crystal	space group	case	method	remark	result	observed
ScB5P6	Amm2	on the lattice of AlB5P6	PBE+D3(BJ)	-	⟨d_NN⟩ 1.874 Å; average distance from the Sc site to its 3 nearest neighbors 2.253 Å	-
Mn3NiN (manganese nickel nitride)	Pm-3m, No. 221	uniaxial strain ε = +1.5% along [001]	LDA (VWN)	-	density of electronic states g(E) within roughly 0.2 eV on either side of the Fermi level 1.353 states/eV per atom; largest local spin magnetic moment μ_spin 0.000 μB	-
AgCuS	Cmcm	-	DFT-PBEsol	doubtful: it relaxed to a cell whose proportions differ from the given one's by over 8%	mean atomic volume 16.9 A^3/atom	volume = 18.00 Å³/atom (diffraction)
PbZrO2Se	P4/mmm, No. 123	under 2.5 GPa	GLLB-SC	-	conduction-band effective mass 0.16 m₀	-
Fe4Pd2PtNi	C2/m	-	EAM (force field)	-	Hill-averaged shear modulus G_H 51.27 GPa; VRH Young's modulus 138.8 GPa; Poisson's ratio (Voigt–Reuss–Hill average) 0.353; speed of sound (longitudinal, polycrystalline) 4.473 km/s; polycrystalline shear wave velocity 2.131 km/s; elastic Debye temperature θ_D 305.9 K	-
LiTlIn2C2	P-6m2, No. 187	-	PET-MAD-S 1.6 (machine-learned potential)	-	Hill-averaged shear modulus G_H 15.61 GPa; VRH Young's modulus 40.51 GPa; second-order elastic constant C11 69.68 GPa; second-order elastic constant C12 32.41 GPa; second-order elastic constant C13 13.56 GPa; second-order elastic constant C33 50.67 GPa	-
AgCuAl2	P-6m2, No. 187	-	PET-OMat-S (machine-learned potential)	-	Hill-averaged shear modulus G_H 33.92 GPa; VRH Young's modulus 91.34 GPa; second-order elastic constant C11 132.9 GPa; second-order elastic constant C12 78.18 GPa; second-order elastic constant C13 72.82 GPa; second-order elastic constant C33 185.4 GPa	-
NbAlN2	P-3m1, No. 164	under biaxial strain of +1.2% in the (0001) plane	MACE-MPA-0 (machine-learned potential)	-	min. optical phonon freq. at Γ (imag. as negative) 144.3 cm⁻¹	-
Cd2SSe	Pm, No. 6	-1.5% strain along the [100] axis, no transverse cell relaxation	HSE06@PBE	-	computed band-gap energy 1.64 eV	-
In3AlSb4	P3m1	-	PW91	doubtful: it includes the strain energy of another functional's geometry	heat of formation -0.11 eV/atom	-
ScGa3N4	P-6m2, No. 187	-	DFT (LDA)	-	mean atomic volume 11.4 A^3/atom	-
Ca4Mn5Ge6	Cmc21, No. 36	-	DFT-PBE	-	net magnetization 0.18 μ_B/atom	-
WS2 (tungsten disulfide)	P63/mmc, No. 194	uniaxial strain ε = +0.75% along [1-100]	DFT-PBE	-	computed band-gap energy 0.91 eV	unstrained WS2 (P63/mmc): band gap = 1.4 eV (indirect, bulk)
Hf2TiO6	P-3m1, No. 164	lattice parameters set to Hf2ZrO6 values	DFT-r2SCAN	-	conduction-band effective mass 2.59 m₀	-
Be2TiScSi2	P-3m1, No. 164	under 4 GPa	SevenNet-0 (machine-learned potential)	-	mean atomic volume 13.3 A^3/atom	-
Ba2MnNbO6	I4/mmm	-	PBE+U	-	mean atomic volume 13.9 A^3/atom	-
SiGe	Pm	+2% biaxial strain in the (001) plane, other dimensions held	rev-vdW-DF2	-	computed min. direct gap 0.159 eV	-
YTaO4 (yttrium tantalate)	Cmmm, No. 65	-	DFT-HSE06	-	computed band-gap energy 3.88 eV	YTaO4 (phase not stated): optical gap = 5.0 eV (luminescence excitation spectrum)
Sn2Si3C5	R3m, No. 160	lattice parameters set to Ge2Si3C5 values	DFT-PBEsol	-	⟨d_NN⟩ 1.771 Å; mean distance between the Sn site and its first-shell neighbors 2.048 Å	-
Lu3TaO7	Cmmm	-	HSE06@PBE	-	computed min. direct gap 4.915 eV	-
cubic perovskite neodymium aluminate	-	-	DFT-PBE	-	mean atomic volume 10.6 A^3/atom	NdAlO3 (R-3c): volume = 10.69 Å³/atom (diffraction)
PbSi2N4	I-42d, No. 122	-	MACE-MPA-0 (machine-learned potential)	-	heat of formation -0.32 eV/atom	-
Al2PAs	R3m, No. 160	+1.5% biaxial strain in (0001), no Poisson relaxation	DFT-PBE	-	computed min. direct gap 1.918 eV	-
Pt6AgIn	P4/mmm, No. 123	+2% biaxial strain in (110), no Poisson relaxation	DFT-r2SCAN	-	⟨d_NN⟩ 2.834 Å; shortest Ag–X distance (X in the first shell) 2.834 Å; first-shell Ag bond distance (max.) 2.890 Å	-